crystal  symmetry  case  theory  result  lab value
ZrFeP  Pnma, No. 62  -  GGA-PBE  crystal density 7.05 g cm⁻³; E_hull (compound itself excluded from the hull) -119 meV atom⁻¹; cohesion energy 5.95 eV per atom; density of states at the Fermi level 0.82 per eV per atom  -
Fe3Be2Ge  P-3m1, No. 164  NM calculation  r²SCAN  ΔE_f 0.23 eV per atom  -
LiTaN2  Fd-3m, No. 227  -  r²SCAN  theoretical minimum direct energy gap 0.47 eV  -
NaLiZnS2  P3m1, No. 156  -  r2SCANh  theoretical VBM–CBM gap 3.12 eV  NaLiZnS2 (alloy, P-3m1): band gap = 3.41 eV (UV-Vis transmission)
CsLuGeO4  Pnma  -  HSEsol  theoretical minimum direct energy gap 5.16 eV; crystal density 4.94 g cm⁻³  -
Ca4MgSe3F4  R-3m, No. 166  -  HSE  theoretical minimum direct energy gap 3.67 eV  -
CaNi3In2  P6/mmm, No. 191  compare: mixture  LDA  volume in the local-density approximation 16.41 Å3/atom; E_form calculated within the LDA -0.278 eV per atom  -
CsSnAs  P-43m, No. 215  -  r2SCAN+rVV10  crystal density 4.87 g cm⁻³; cohesion energy 2.86 eV per atom  -
CaMg4ZnP4  P3m1, No. 156  -  r2SCAN+rVV10  minimum optical phonon frequency at q = 0 84 cm^-1; top of the phonon spectrum at Γ with the LO–TO correction applied 412 cm^-1  -
HgO  P42/ncm  -  rev-vdW-DF2  average volume per atom 18.6 Å3/atom  HgO (Imm2): volume = 16.13 Å³/atom (diffraction)
RbFeF3  P4/mmm, No. 123  -  r²SCAN  theoretical VBM–CBM gap 1.28 eV  -
barium thorate  Imma, No. 74  -  r²SCAN  average volume per atom 18.3 Å3/atom  BaThO3 (Pm-3m): volume = 17.98 Å³/atom (diffraction)
La3MnN4H  I4/mcm, No. 140  -  r²SCAN  crystal density 6.74 g cm⁻³; E_hull (compound itself excluded from the hull) 4 meV atom⁻¹; cohesion energy 5.27 eV per atom  -
Li2BaMg2Te4  P2/m, No. 10  -  HSEsol  ΔE_f -1.24 eV per atom  -
NaCuZnS2  P21/m  -  HSEsol  ΔE_f -0.87 eV per atom  -
K2Pt  Fm-3m, No. 225  -  r2SCAN+rVV10  ΔE_f 0.04 eV per atom  -